{"compound": "Ti4NbN5", "space_group": "R-3m", "method": "GGA-PBE", "atomic volume [Å³/atom]": 9.8}
{"compound": "PbZrO3", "space_group": "Amm2", "method": "DFT-LDA", "atomic volume [Å³/atom]": 14.1, "measured": "volume 14.36 Å³/atom (diffraction)"}
{"compound": "tetragonal NaMgBi", "space_group": "P4/nmm, No. 129", "method": "AM05", "atomic volume [Å³/atom]": 29.0}
{"compound": "tetragonal ordered Sn0.5Ge0.5O2", "space_group": "I-4m2, No. 119", "method": "MACE-MPA-0 (machine-learned potential)", "atomic volume [Å³/atom]": 12.6}